Calculated properties

Crystal	Space group	System	Functional	Remark	Result	measured
Fe₇Ni	#225	-	HSE12s	not the ground state	electronic DOS in a window of about ±0.2 eV centered on the Fermi energy 0.419 states/eV per atom; spin polarisation near the Fermi level -50.48 %; largest single-site spin moment (m_max) 3.385 μ_B	-
ordered Hg₀.₄Cd₀.₆S₀.₆Se₀.₄	#160	-	PET-OMat-S (machine-learned potential)	-	bulk elastic modulus 48 GPa	-
Fe₆IrAl	#166	-	r2SCAN+rVV10	doubtful: it includes the strain energy of another functional's geometry	formation energy -0.16 eV per atom	-
WTiS2Se2	P-6m2	-1.2% biaxial strain in the (0001) plane	r2SCAN+D3(BJ)	-	mean atomic volume 19.4 Å^3/atom	-
ZrSiTe	-	sheet	r2SCAN	-	cell length a 3.671 Å; ⟨dNN⟩ 2.788 Å; thickness d from the bottommost to the topmost atom 7.078 Å; minimum first-shell coordination distance d_min of Si 2.596 Å; longest Si bond length in the first coordination shell 2.816 Å	-
RuCu₃Al₆	#156	-	r2SCAN	-	elastic modulus C33 298.8 GPa; elastic modulus C44 78.27 GPa; Poisson's ratio (Voigt–Reuss–Hill average) 0.224; vL (polycrystal) 6.870 km/s; polycrystalline transverse sound velocity 4.095 km/s; Debye temperature from elastic wave velocities 549.1 K	-
AgCu₅	#10	-	r2SCAN	without LO-TO splitting	highest optical phonon frequency at Γ 255 cm^-1	-
MnCo₂Ni	#123	-	PET-OMat-S (machine-learned potential)	-	Voigt–Reuss–Hill shear modulus 71.96 GPa; aggregate Young's modulus Y (VRH) 177.7 GPa; elastic modulus C11 198.9 GPa; elastic modulus C12 137.7 GPa; elastic modulus C13 82.21 GPa; elastic modulus C33 105.1 GPa	-
Pb5S2Se2Te	C2/m	-	HSE06	-	calculated Eg 0.73 eV	-
Ba4TiRuO8	Cmmm	on the lattice of Sr4TiRuO8	r2SCAN-L	-	electronic DOS in a window of about ±0.4 eV centered on the Fermi energy 0.216 states/eV per atom; spin polarisation near the Fermi level -96.17 %; largest single-site spin moment (m_max) 1.326 μ_B	-
Zr₂Ti₄TaMoGe₄	#107	-	PBEsol	-	elastic modulus C33 309.1 GPa; elastic modulus C44 64.83 GPa; Poisson's ratio (Voigt–Reuss–Hill average) 0.325; vL (polycrystal) 5.532 km/s; polycrystalline transverse sound velocity 2.817 km/s; Debye temperature from elastic wave velocities 369.6 K	-
V₂PSe₂	#166	-	HLE17	-	electronic DOS in a window of about ±0.2 eV centered on the Fermi energy 0.975 states/eV per atom	-
U₃RuRh₂Sn₃	#174	-	optB88-vdW	-	magnetization M 0.62 μB/atom	-
C₁₇H₁₅NO₄	#1	-	r2SCAN+D3(BJ)	-	cell length a 6.138 Å; cell parameter along the b axis 7.547 Å; c-axis lattice parameter 7.910 Å; D_calc 1.442 g/cc; ⟨dNN⟩ 1.122 Å	a = 6.472, b = 7.728, c = 7.996 Å (single crystal, 293.15 K, single-crystal X-ray diffraction, on the paper's own axes)
TaMoReSe₆	#8	-	LAK	doubtful: it includes the strain energy of another functional's geometry	formation energy -0.63 eV per atom	-
K₂HgSe₂	#12	-	PBEsol	-	electron effective mass m* 0.36 mₑ	-
Fe₃Sn	#194	moments aligned in the same direction	AM05	-	mean atomic volume 13.2 Å^3/atom	Fe3Sn (P63/mmc): volume = 13.98 Å³/atom (diffraction)
CoMn₂NbO₆	#1	-	optB86b-vdW	doubtful: it includes the strain energy of another functional's geometry	formation energy -1.84 eV per atom	-
C₁₂H₁₆Cl₂CuN₄O₂	#2	-	r2SCAN	-	calculated Eg 1.27 eV	-
Zr₆SiAs₂	#189	-	HSE06	without LO-TO splitting	highest optical phonon frequency at Γ 443 cm^-1	-
V₂GaB	#194	-	PET-OMAD-S (machine-learned potential)	-	formation energy -0.37 eV per atom	-
Sb2S2Se	Immm	-	MS-B86bl	-	formation energy -0.10 eV per atom	-
sulvanite (Cu₃VS₄)	-	-	PBEsol	-	formation energy -0.63 eV per atom	-
Ga₄SnSb₂Te	#42	ordered Fmm2 structure	r2SCAN	-	mean atomic volume 29.4 Å^3/atom	-